formula  space group  case  method  result  experimental value
Rb2NiP2  Immm  -  r²SCAN  calculated density 3.60 g cm⁻³; ΔE vs. competing phases 74 meV atom⁻¹; cohesion energy 3.08 eV atom⁻¹; DOS at the Fermi level 0.31 per eV per atom  -
thortveitite-type indium germanate  -  -  GGA-PBE  total magnetic moment per atom 0.00 μB per atom  -
trigonal As1 N1 O1 Th2  P3m1, No. 156  -  HSE  average volume per atom 19.7 Å³ per atom  -
triclinic Cl1 Hf1 Hg2 I5  P1, No. 1  -  vdW-DF3-opt2  ΔE$_f$ -0.70 eV atom⁻¹  -
tetragonal Br2 Cl2 Te1  I$\bar{4}$2m, No. 121  -  HSE  theoretical direct gap E$_g$^dir 3.62 eV  -
NaCrO2(SO4)  P21/m  -  r²SCAN+U  ΔE$_f$ -1.75 eV atom⁻¹  -
triclinic Br3 Rb1 Tl1  P$\bar{1}$, No. 2  -  r²SCAN+rVV10  ΔE$_f$ -1.17 eV atom⁻¹  -
LiAu2CrF6  Fm-3m  -  r²SCAN+U  calculated density 7.90 g cm⁻³; ΔE vs. competing phases 250 meV atom⁻¹  -
CaGa2O4  P21/m  -  r²SCAN+rVV10  ΔE$_f$ -2.50 eV atom⁻¹  -
monoclinic potassium tetrabromopalladate(II) (K$_2$PdBr$_4$)  C2/m, No. 12  -  r²SCAN+rVV10  average volume per atom 31.9 Å³ per atom  K2PdBr4 (P4/mmm): volume = 33.79 Å³/atom (diffraction)
trigonal Cu2 Mg1 Se2  P$\bar{3}$m1, No. 164  -  r²SCANh  average volume per atom 17.8 Å³ per atom  -
I  C2/m  no spin  r²SCAN+D3  ΔE$_f$ 0.00 eV atom⁻¹  -
monoclinic Cl2 O2 Ta1  P2/c, No. 13  -  r²SCAN+rVV10  average volume per atom 18.5 Å³ per atom  -
Fe2Cl5  C2/m  -  r²SCAN+rVV10  theoretical bandgap energy 0.00 eV  -
orthorhombic Ba1 Pb3 Pt5  Cmcm, No. 63  -  r²SCAN  total magnetic moment per atom 0.00 μB per atom  -
PdPtS2  P-4m2  -  r²SCAN  average volume per atom 18.8 Å³ per atom  -
RhSbSe  P213  -  HSEsol  total magnetic moment per atom 0.00 μB per atom  -
α-Fe2O3  R-3c  transition: Néel  r²SCAN fit to orders  Curie–Weiss temperature Θ$_{CW}$ from exchange parameters fitted to magnetic orderings -1798 K; spin-wave bandwidth from exchange constants fitted to magnetic orderings 163 meV; magnon speed from a fit to the energies of magnetic configurations 51.7 km/s  Curie-Weiss temperature = -2940 K (α, from susceptibility well above the Néel temperature)
orthorhombic F7 Hg2 La1  Immm, No. 71  -  HSE  theoretical direct gap E$_g$^dir 3.61 eV  -
trigonal Bi1 F5 Hg1  P3m1, No. 156  -  G0W0 from r²SCAN (with r²SCAN's spin-orbit coupling added)  theoretical G0W0+SOC direct band gap 4.05 eV; theoretical G0W0+SOC direct–fundamental gap difference 0.33 eV  -
rhombohedral Ca6 Cu2 Se9 Sn2  R$\bar{3}$m, No. 166  -  r²SCAN  total magnetic moment per atom 0.00 μB per atom  -
tetragonal Cr1 F6 Fe1 Tl1  P4$_2$/mmc, No. 131  -  r²SCAN+U  largest local moment 3.51 μ_B; saturation magnetization 0.62 T; energy by which FM order is favored over the best competing order 4.7 meV per magnetic atom  -
Sr2Si  P4/nmm  -  GGA-PBE  calculated density 3.22 g cm⁻³; ΔE vs. competing phases 88 meV atom⁻¹; cohesion energy 2.88 eV atom⁻¹  -
hexagonal Fe3 Nb2 Zr14  P6/mmm, No. 191  -  r²SCAN  calculated density 6.90 g cm⁻³; ΔE vs. competing phases 25 meV atom⁻¹; cohesion energy 5.63 eV atom⁻¹; DOS at the Fermi level 0.95 per eV per atom  -